{"formula": "Fe3Ni7", "sg": "C2/m", "xc": "MACE-MPA-0 (machine-learned potential)", "formation energy [eV/atom]": -0.1}
{"formula": "Nb3P4Ti", "sg": "Pmm2", "xc": "r²SCAN", "volume [Å³/atom]": 15}
{"formula": "C2H4N2Se2", "sg": "P2_1/c", "xc": "CAM-B3LYP", "calculated smallest direct gap [eV]": 5.568}
{"formula": "Al4C6Ti3", "sg": "R-3m", "xc": "GGA-PBEsol", "density of states within about 0.4 eV of the Fermi level [states/eV per atom]": 0.172}
{"formula": "CuCr2Te4", "sg": "Fd-3m", "case": "spins up-up-down-down", "xc": "HSE", "calculated band gap [eV]": 0.0}
{"formula": "BaHf2O6Sn", "sg": "Pmm2", "xc": "HSE06@PBE", "calculated band gap [eV]": 4.2}
{"formula": "Ti2W5", "sg": "C2/m", "case": "+1.6% [010] uniaxial strain, lateral dimensions fixed", "xc": "r²SCAN", "density of states within about 0.2 eV of the Fermi level [states/eV per atom]": 0.786, "energy relative to the unstrained cell [meV/atom]": 4.711, "uniaxial stress, positive in tension [GPa]": 6.269}
{"formula": "S2Sb2Se", "case": "2D form", "xc": "LAK", "calculated band gap [eV]": 1.5}
{"formula": "HfGeO4", "sg": "Pmmn", "xc": "r²SCAN", "volume [Å³/atom]": 11, "observed": "HfGeO4 (I41/a): volume = 10.34 Å³/atom (diffraction)"}
{"formula": "AlGaGe2Mn2", "sg": "Imma", "case": "ferromagnetic (110) sheets with alternating magnetization", "xc": "HSE", "net magnetic moment [μB/atom]": 0.0}
{"formula": "Br2I2Ti", "sg": "Cmmm", "case": "under +5.4% shear between [001] and [100]", "xc": "vdW-DF2", "remark": "doubtful: the gap is so narrow that the bands may be inverted", "hole mass (harmonic mean over directions) [m_e]": 1.650}
{"formula": "CrFe2Ru", "sg": "I-4m2", "xc": "PET-OMat-S (machine-learned potential)", "volume [Å³/atom]": 12}
{"formula": "SrZrO3", "sg": "Pnma", "case": "+1% biaxial strain in the (100) plane", "xc": "HSE", "mean electron effective mass [m_e]": 0.64}
{"formula": "F2OS", "sg": "P2_1/c", "case": "at 1 GPa", "xc": "PET-OMat-S+D3(BJ) (machine-learned potential)", "volume [Å³/atom]": 15}
{"formula": "Hf5Se9Te", "sg": "P3m1", "case": "-2% biaxial strain in the (0001) plane", "xc": "TM", "density of states within about 0.4 eV of the Fermi level [states/eV per atom]": 0.150}
{"formula": "BaBiO6P", "sg": "P312", "xc": "DD-r2SCANH", "calculated smallest direct gap [eV]": 3.768}